First-principles data

half-Heusler ZrNiSn / B3LYP / calculated band-gap energy: 1.05 eV [experiment: band gap = 0.5 eV (half-Heusler, single crystal, angle-resolved photoemission spectroscopy)]
KTaO3 (Pm-3m, #221) / HSE06+D3 (remark: of the electrons alone, at long wavelengths) / index of refraction (n): 2.12 / birefringence: 0.000 [experiment: refractive index = 2.24 (cubic perovskite, at 633 nm, 298 K)]
β-LiGaO2 / revPBE+D3 (remark: of the electrons alone, at long wavelengths) / index of refraction (n): 1.82 / birefringence: 0.0370 [experiment: refractive index = 1.7791 (single crystal, at 500 nm, greatest principal value)]
B1 RbCl / MS2 / C33: 38.8 GPa / C44: 5.2 GPa / C66: 5.2 GPa [experiment: C44 = 4.68 GPa]